DFT results

Crystal & Symmetry & Case & Method & Cell volume per atom [Å^3/atom] & observed \\
\hline
MgBeSn2P2As2 & P1 & - & B3PW91 & 23.6 & - \\
AuInAg & R-3m, No. 166 & - & r²SCAN & 22.1 & - \\
cinnabar-type mercury oxide & - & +1.5% biaxial strain in the (11-20) plane & BLYP+D3 & 16.8 & unstrained HgO (Imm2): volume = 16.13 Å³/atom (diffraction) \\
NbZnPt2 & P4/mmm & - & r²SCAN & 15.5 & - \\
LuAlCO & P6$_{3}$mc, No. 186 & - & SCAN & 12.6 & - \\
VSn & Cmmm, No. 65 & - & r2SCAN+D3(BJ) & 19.4 & - \\
Y6P3TeS2 & C2/m & - & LDA & 21.9 & - \\
Ca$_{2}$RuZn$_{6}$ & P-3m1, No. 164 & - & LDA & 16.8 & - \\
TaVC$_{2}$ & Pmmn, No. 59 & - & r²SCAN & 10.1 & - \\
HfSnS$_{4}$ & I-4, No. 82 & - & GGA-PBEsol & 27.9 & - \\
V5Al & Cmmm & at 20 GPa & r²SCAN & 12.4 & - \\
Mg2GaBiO6 & R3 & -1.5% biaxial strain in the (10-10) plane & PBEsol0 & 10.4 & - \\
LuCuGa & P6$_{3}$/mmc, No. 194 & - & r²SCAN & 17.9 & - \\
MgSnSe$_{3}$ & R-3, No. 148 & - & PET-OMat-S (machine-learned potential) & 25.4 & - \\
hcp cobalt metal & P6$_{3}$/mmc, No. 194 & - & PET-OMat-S (machine-learned potential) & 10.8 & volume = 11.07 Å³/atom (diffraction) \\
beryllium silver tin telluride (BeAg2SnTe4) & I-4 & - & HISS+SOC & 30.1 & - \\
TlCdRhCl$_{6}$ & P312, No. 149 & +0.5% biaxial strain in the (10-10) plane & HSE & 29.5 & - \\
TaPbSe$_{2}$ & P-6m2, No. 187 & - & r2SCAN+SOC & 24.7 & volume = 23.96 Å³/atom (diffraction) \\
germanium (Ge) & Pbam, No. 55 & - & GGA-PBEsol & 23.7 & Ge (Fd-3m): volume = 22.64 Å³/atom (298 K, diffraction) \\
Ir3Au & R-3m & - & SevenNet-0 (machine-learned potential) & 15.4 & - \\
TaGeSi & C2/c, No. 15 & - & PET-OMat-S (machine-learned potential) & 15.6 & - \\
Sr4AsP11 & P1 & - & TM & 22.9 & - \\
Mg2SCl2 & P-3m1 & - & LDA & 19.3 & - \\
sodium rhodium fluoride (NaRhF6) & R-3 & - & SevenNet-l3i5 (machine-learned potential) & 15.6 & - \\
CdSiN$_{2}$ & I-42d, No. 122 & -2.25% biaxial strain in the (001) plane & GGA-PBEsol & 11.6 & - \\
BaSeSO6 & R3 & +0.8% biaxial strain in the (0001) plane & rVV10 & 22.7 & - \\
BaPtCuGe$_{2}$ & I-4m2, No. 119 & - & LDA & 20.1 & - \\
silver tetrachloroaurate (AgAuCl$_{4}$) & C2/c, No. 15 & +1% biaxial strain in the (001) plane & r2SCAN+D3(BJ) & 24.4 & unstrained AgAuCl4 (C2/c): volume = 24.88 Å³/atom (diffraction) \\
Cs$_{5}$AuO$_{2}$Se & P4/mmm, No. 123 & - & HSE & 37.8 & - \\
Cu$_{2}$ZnCl$_{4}$ & I-42m, No. 121 & - & PET-OMat-S (machine-learned potential) & 22.6 & - \\
W2C & R-3m & - & r²SCAN & 12.4 & - \\
Ti2RhPtIn2 & P-6m2 & - & SevenNet-l3i5 (machine-learned potential) & 17.4 & - \\